First-principles data

[r2SCAN meta-GGA] SrPb4Se5 (space group No. 71): lattice parameter along the a axis = 4.386 Å, unit-cell parameter b = 6.196 Å, lattice constant c = 21.94 Å, theoretical density = 7.304 g/cm^3, mean nearest-neighbor separation = 3.093 Å, average distance from Se to its 6 nearest neighbors = 3.101 Å
[HSE06+D3] LaFBr2 (space group No. 194), uniaxial strain ∥ [11-20]: +1.5%: lattice parameter along the a axis = 4.201 Å, mean nearest-neighbor separation = 2.755 Å, shortest center-to-vertex distance in the F coordination polyhedron = 2.414 Å, maximum first-shell F–neighbour separation r_max = 2.450 Å
[r2SCAN meta-GGA] InAl3Sb4 (space group No. 121): lattice parameter along the a axis = 6.268 Å, lattice constant c = 12.52 Å, theoretical density = 4.609 g/cm^3, mean nearest-neighbor separation = 2.692 Å, shortest center-to-vertex distance in the In coordination polyhedron = 2.820 Å, maximum first-shell In–neighbour separation r_max = 2.820 Å
[r2SCAN meta-GGA] MgGeN2 (space group P3m1): lattice parameter along the a axis = 3.209 Å, lattice constant c = 5.352 Å, theoretical density = 4.348 g/cm^3, mean nearest-neighbor separation = 1.873 Å, shortest center-to-vertex distance in the N coordination polyhedron = 1.757 Å, maximum first-shell N–neighbour separation r_max = 2.147 Å; vs measured: MgGeN2 (Pna21): density = 4.41 g/cm³ (X-ray density, X-ray powder diffraction)
[HSE06 hybrid DFT] Mg2Pb3S3Se2 (space group No. 166), -2% equibiaxial strain in (10-10): lattice parameter along the a axis = 4.093 Å, lattice constant c = 49.63 Å, theoretical density = 6.526 g/cm^3, mean nearest-neighbor separation = 2.778 Å, shortest center-to-vertex distance in the S coordination polyhedron = 2.658 Å, maximum first-shell S–neighbour separation r_max = 2.968 Å
[r²SCAN+D3(BJ)] Sb2SSeTe (space group P21/m): lattice parameter along the a axis = 7.102 Å, unit-cell parameter b = 4.073 Å, lattice constant c = 10.33 Å, theoretical density = 5.540 g/cm^3, mean nearest-neighbor separation = 2.713 Å, lattice parameter β (conventional cell) = 104.7 deg
[r2SCAN meta-GGA] MgGa2SiN4 (space group No. 121), +1.5% equibiaxial strain in (001): lattice parameter along the a axis = 4.608 Å, lattice constant c = 8.346 Å, theoretical density = 4.644 g/cm^3, mean nearest-neighbor separation = 1.848 Å, shortest center-to-vertex distance in the Si coordination polyhedron = 1.754 Å, maximum first-shell Si–neighbour separation r_max = 1.754 Å
[r2SCAN meta-GGA] Ge5SSe3Te (space group R3m): lattice parameter along the a axis = 3.945 Å, lattice constant c = 53.53 Å, theoretical density = 5.245 g/cm^3, mean nearest-neighbor separation = 2.642 Å
[r2SCAN meta-GGA] Ba2TaSnO6 (space group No. 123), at 16 GPa: lattice parameter along the a axis = 4.015 Å, lattice constant c = 8.071 Å, theoretical density = 8.553 g/cm^3, mean nearest-neighbor separation = 2.168 Å, shortest center-to-vertex distance in the O coordination polyhedron = 1.987 Å, maximum first-shell O–neighbour separation r_max = 2.008 Å
[r2SCAN meta-GGA] InS (space group Pnnm), -0.5% biaxial strain in the (001) plane: lattice parameter along the a axis = 4.672 Å, unit-cell parameter b = 10.62 Å, lattice constant c = 3.972 Å, theoretical density = 4.951 g/cm^3, mean nearest-neighbor separation = 2.519 Å, shortest center-to-vertex distance in the S coordination polyhedron = 2.519 Å; vs measured: InS (orthorhombic, Pnnm): a = 4.451, b = 10.65, c = 3.946 Å (single crystal, 275 K, single-crystal X-ray diffraction, on the paper's own axes); unstrained InS (Pnnm): density = 5.18 g/cm³
[r2SCAN meta-GGA] GaB2N2P (space group No. 119), -0.5% equibiaxial strain in (110): lattice parameter along the a axis = 2.988 Å, lattice constant c = 12.87 Å, theoretical density = 4.344 g/cm^3, mean nearest-neighbor separation = 1.779 Å, shortest center-to-vertex distance in the B coordination polyhedron = 1.713 Å, maximum first-shell B–neighbour separation r_max = 1.903 Å
[r2SCAN meta-GGA] TaRhSn (space group F-43m): lattice parameter along the a axis = 6.155 Å, theoretical density = 11.47 g/cm^3, mean nearest-neighbor separation = 2.665 Å
[r2SCAN meta-GGA] CsSbCl6 (space group No. 148), -2.4% equibiaxial strain in (0001): lattice parameter along the a axis = 9.506 Å, lattice constant c = 9.083 Å, theoretical density = 3.276 g/cm^3, mean nearest-neighbor separation = 2.553 Å, shortest center-to-vertex distance in the Cl coordination polyhedron = 2.392 Å, maximum first-shell Cl–neighbour separation r_max = 2.392 Å
[DFT (PBEsol)] ScTaN2 (space group No. 160): lattice parameter along the a axis = 3.032 Å, lattice constant c = 16.16 Å, theoretical density = 9.835 g/cm^3, mean nearest-neighbor separation = 2.176 Å
[r2SCAN meta-GGA] Sn6Si3Ge (space group No. 160), at 4.5 GPa: lattice parameter along the a axis = 4.247 Å, lattice constant c = 52.13 Å, theoretical density = 5.318 g/cm^3, mean nearest-neighbor separation = 2.536 Å, shortest center-to-vertex distance in the Si coordination polyhedron = 2.360 Å, maximum first-shell Si–neighbour separation r_max = 2.582 Å
[r2SCAN meta-GGA] Ca2Ta2O7 (space group No. 227), at 2.5 GPa: lattice parameter along the a axis = 10.38 Å, theoretical density = 6.580 g/cm^3, mean nearest-neighbor separation = 2.044 Å, shortest center-to-vertex distance in the Ca coordination polyhedron = 2.247 Å, maximum first-shell Ca–neighbour separation r_max = 2.247 Å, relative volume variation = -1.476 %; vs measured: Ca2Ta2O7 (pyrochlore, Fd-3m) at ambient pressure: a = 10.42 Å